Simulation summary

PBEsol gives Sc2MgCdAl2O8 (Pm) a volumetric mass density of 4.290 g/cm3, an average nearest-neighbor distance of 1.945 Å, an a of 5.677 Å, a b of 3.252 Å, a c of 8.767 Å and an interaxial angle β in the conventional cell of 102.3 °. WC gives a sheet of SSeW (uniaxial strain εxx = +1%, x ∥ shortest lattice vector) an effective mass of electrons of 0.30 m0. PBE+D3(BJ) predicts that In4S2SeTe (R3m) (+1.12% [1-100]/[0001] shear strain) has a strain energy Es of 0.122 meV atom⁻¹ and a tangential stress of 0.122 GPa. PBE gives MgAu2 (Fd-3m) an average DOS within approximately ±0.2 eV of the Fermi level of 0.410 states/eV per atom. PBEsol gives Co2Fe3 (Fmmm) (under biaxial strain of +1% in the (100) plane) an average volume per atom of 10.9 Å3/atom. PBEsol predicts that monoclinic WO3 (P21/c) (+1% biaxial strain in the (001) plane) has a strain energy Es of 0.688 meV atom⁻¹ and a mean in-plane stress (negative in compression) of 1.104 GPa. PET-OMat-S (machine-learned potential) gives Co3NiSi4 (R3) an average volume per atom of 11.0 Å3/atom. PBE predicts that MgAl2 (Fd-3m) (-0.75% biaxial strain in the (001) plane) has an average DOS within approximately ±0.2 eV of the Fermi level of 0.347 states/eV per atom, a strain energy Es of 0.409 meV atom⁻¹ and a mean in-plane stress (negative in compression) of -0.641 GPa. PBE predicts that BBaF4I (F-43m) (cell parameters taken from SrBF4I) has a lowest Γ-point phonon frequency excluding acoustic modes (imaginary reported as negative) of 52.79 cm⁻¹. PBE predicts that Os2AgZn4Ga (R-3m) has a formation enthalpy of 0.28 eV/atom. PBEsol predicts that a sheet of ordered TiS1.5Se0.5 (cell parameters taken from Hf2S3Se) (remark: doubtful: the cells may differ in a second way, such as a distortion that only some of them made, so their differences needn't come from the stated change) has an ionization potential (IP) of 6.00 eV. PBEsol predicts that FeHO2 (Cmcm) (input structure: Cmcm, No. 63) has a formation enthalpy of -1.14 eV/atom. Experimentally, it has a formation enthalpy of -549.6 kJ/mol (powder, 298.15 K, acid-solution calorimetry). PBEsol gives C4CdN4S4Zn (I-4) (uniaxial strain ε = +2.4% along [001]) a calculated band gap Eg of 3.58 eV. GW (G0W0 from PBEsol) predicts that rutile GeO2 (uniaxial strain ε = +1.6% along [100]) has a calculated band gap Eg of 3.63 eV. In experiments on unstrained GeO2 (rutile, P42/mnm), the band gap is 4.68 eV (10 K, optical absorption). PBE gives ClTl (Fm-3m) an a of 6.529 Å, a volumetric mass density of 5.724 g/cm3 and an average nearest-neighbor distance of 3.264 Å. As measured, it has a density of 6.37 g/cm³ (NaCl structure). As measured, ClTl (Fm-3m) has a = 6.3 Å (film). WC gives Ni2AgSn (F-43m) a lowest Γ-point phonon frequency excluding acoustic modes (imaginary reported as negative) of 146.4 cm⁻¹.